Computed values

Si3O5NH (Fmm2) | r2SCAN+rVV10 | E_f -2.5 eV per atom
ZrTiMn4 (P63mc) | DFT-r2SCAN | atomic volume 16 Å3/atom
strontium scandium iridium oxide SrSc2IrO6 (P6_3/m) | DFT-r2SCAN (remark: the magnetic order is undecided) | net spin moment 0.0 μ_B/atom
rhombohedral AsI3 (R-3) | DFT-HSE06 | computed band-gap energy 2.9 eV; vs lab value: band gap = 2.54 eV (single crystal, linear extrapolation to 0 K)
AlTi3N5 (Cmcm) | DFT-r2SCAN | net spin moment 0.0 μ_B/atom
silver scandium ruthenium oxide Ag2ScRuO5 (P1) | DFT-r2SCAN | E_f -1.5 eV per atom
HfTa3WB5O20 (I4_1md) | DFT-HSE06 | atomic volume 9 Å3/atom
CuMoTe2S6 (P1) | r2SCAN+rVV10 | density ρ 4.16 g/cc | energy relative to competing phases 48 meV per atom | cohesive energy 3.67 eV per atom | density of states at the Fermi level 0.15 per eV per atom
calcite-type vanadium borate | r2SCAN+U | computed band-gap energy 1.1 eV
KCuCl3 (P42/mbc) | r2SCAN+U | atomic volume 24 Å3/atom; vs lab value: KCuCl3 (P21/c): volume = 24.06 Å³/atom (diffraction)
Al2SiO5 (C2/m) | DFT-r2SCAN | atomic volume 9 Å3/atom; vs lab value: Al2SiO5 (P-1): volume = 9.13 Å³/atom (diffraction)
Zr-Mn-Ni-Ga compound ZrMnNi2Ga2 (P-3m1) | DFT-r2SCAN | atomic volume 15 Å3/atom
GdInO2 (C2/c) | DFT-r2SCAN | E_f -2.4 eV per atom
GeSeS (I4_1/acd) | r2SCAN+rVV10 | E_f -0.3 eV per atom
Hf8C2N3 (C2/m), (310) slab | DFT-r2SCAN | E_vac − EF 3.5 eV
Cs4AgCu(HF2)F7 (Pmmm) | a test of r2SCAN+U+rVV10's magnetic order (no splitting calculated) (remark: not an altermagnet) | mean altermagnetic spin-splitting energy calculated with the HSE06 hybrid functional 0.000 eV
CsSrI3 (cesium strontium iodide) (Pnma), (102) slab | DFT-r2SCAN | surface formation energy 0.2 J/m^2
WGa (C2/m) | DFT-r2SCAN | atomic volume 18 Å3/atom
Y5C3P (C2/m) | DFT-r2SCAN (remark: the magnetic order is undecided) | maximum local moment m_max 0.11 Bohr magnetons | saturation magnetization 0.06 T | spin polarization ratio at the Fermi energy (absolute value) 12 %
yttrium titanium oxide YTi15O24 (R-3), double counting: following, bands: r2scan, kelvin: 600 | r2SCAN+DMFT at 600 K, paramagnetic | largest screened local moment along one axis from paramagnetic DMFT 0.95 Bohr magnetons | highest DMFT-calculated instantaneous local moment along the quantization axis 1.31 Bohr magnetons
W9O3N13 (Cm) | DFT-HSE06 | maximum local moment m_max 0.38 Bohr magnetons | saturation magnetization 0.05 T | energy by which FM order is favored over the best competing order 0.0 meV per magnetic atom
SiTe2 (Ibam) | rev-vdW-DF2 | density ρ 4.67 g/cc | energy relative to competing phases 43 meV per atom; vs lab value: SiTe2 (phase not stated): density = 4.39 g/cm³
GeTcO4 (Cmmm) | DFT-HSE06 | computed smallest direct gap 2.67 eV
Ni12Ga7GeAs4 (P-6m2), (21-31) slab, spin-paired calculation | DFT-r2SCAN | surface formation energy 1.4 J/m^2
La11V12O36 (P1) | a test of r2SCAN+U's magnetic order (no splitting calculated) (remark: not an altermagnet) | mean altermagnetic spin-splitting energy calculated with the HSE06 hybrid functional 0.000 eV
Sc-Pt-Ga compound ScPt2Ga (Fm-3m) | DFT-r2SCAN | E_f -1.0 eV per atom
spinel zinc aluminum selenide | the RPA on formation and cohesion (on r2SCAN's orbitals) | formation energy in the random phase approximation -1.04 eV per atom | atomisation energy per atom within the random phase approximation (RPA) 3.47 eV per atom
iron platinum silicide FePtSi2 (Pmn2_1) | DFT-r2SCAN (remark: not an altermagnet) | current spin polarization along the optimal direction 0.00 % | maximum altermagnetic splitting ΔE_max 0.00 eV | avg. altermagnetic splitting ΔE_avg 0.000 eV
magnesium cobalt oxide Mg2CoO4 (P4_122), double counting: following, bands: pbesol, kelvin: 600 | PBEsol+DMFT at 600 K | proportion of states on the magnetic ions at that gap's poorer edge 78 %
Ba3Sb2P4 (P2_1) | DFT-r2SCAN | computed band-gap energy 0.7 eV
GeS2 (germanium disulfide) (I-42d) | r2SCAN+rVV10 | modulus of rigidity (G) 9 GPa | Young's modulus (Y) 24 GPa; vs lab value: GeS2 (amorphous): shear modulus = 8.9 GPa, Young's modulus = 20 GPa
hafnium vanadium carbide Hf2V2C3 (C2/m) | PBEsol+DMFT at 600 K with a fixed double counting | percentage of magnetic-ion-derived states at the poorer edge of the DMFT gap Eg, reported as 0 if Eg is zero or set by a wide band 0.00 %